ZnLuAlSeTe3 [P1] by DFT-HSE06 → calculated VBM–CBM gap 1.8 eV
HfTeSe4 [C2/m], atomically thin sheet, 1 layer by r²SCAN+D3(BJ) → calculated VBM–CBM gap 1.2 eV
(110) Y2HfP3 surface [I4/mmm], 13.6 Å film by DFT-HSE06 → calculated VBM–CBM gap 0.0 eV
W5Ag3 [Immm] by rev-vdW-DF2 → calculated VBM–CBM gap 0.0 eV
PtGe2, (110) surface slab, about 11 Å thick by DFT-HSE06 → calculated VBM–CBM gap 0.0 eV
BaMgAu [P4/nmm], (100) surface, 13.4 Å film by HSEsol → calculated VBM–CBM gap 0.0 eV
(11-20) NbPtGe surface [P-6m2], 8.6 Å film by DFT-r2SCAN → calculated VBM–CBM gap 0.0 eV [experiment: bulk NbPtGe (Pnma): band gap 0 eV (metallic, no gap)]
Fr2NiF4 [I4/mmm] by DD-r²SCANH → calculated VBM–CBM gap 8.5 eV
LiMgCl2Br [P2_1/m] by WC → calculated VBM–CBM gap 4.9 eV
(100) Cd2OSe surface [Cmc2_1], 3.7 Å film by DFT-HSE06 → calculated VBM–CBM gap 2.8 eV
3R-WS2, atomically thin sheet, 2 layers by HSEsol → calculated VBM–CBM gap 1.9 eV [experiment: WS2 (R3m): optical gap 2.02 eV (film, 1 layer, photoluminescence band centre)]
(001) HfNbAg surface [P4/nmm], 9.6 Å film by DFT-PBEsol → calculated VBM–CBM gap 0.0 eV
(001) EuIrSn2 surface [Cmcm], 7.5 Å film by DFT-HSE06 → calculated VBM–CBM gap 0.0 eV
TiP2O6F2 [P-3m1], sheet, 2 layers by HISS → calculated VBM–CBM gap 5.0 eV
(110) Ti2TaRh3 surface [P4/mmm], 6.2 Å film by DFT-r2SCAN → calculated VBM–CBM gap 0.0 eV
(100) K5H4F surface [Immm], 3.9 Å film by HISS → calculated VBM–CBM gap 3.8 eV
La3Cu [Imm2], (100) surface, 7.2 Å film by DFT-HSE06 → calculated VBM–CBM gap 0.0 eV
FePd3Au [C2/c], (001) surface, 4.5 Å film by DFT-HSE06 → calculated VBM–CBM gap 0.0 eV
Rb4Li4SeSTe2 [I4mm] by DD-RSH-CAM → calculated VBM–CBM gap 3.9 eV
(0001) CaAu3Zn3 surface [P6_3/m], 6.3 Å film by HSE12 → calculated VBM–CBM gap 0.0 eV
Ga2TeSe2 [P1] by DFT-HSE06 → calculated VBM–CBM gap 2.0 eV
1T-CoSe2, atomically thin sheet, 3 layers by rVV10 → calculated VBM–CBM gap 0.0 eV [experiment: bulk CoSe2 (phase not stated): band gap 0 eV (a metal, no gap)]
spinel CdAl2O4 [Fd-3m] by DFT-HSE06 → calculated VBM–CBM gap 4.5 eV
Ba3CaTeSe3 [Amm2] by TASK → calculated VBM–CBM gap 3.1 eV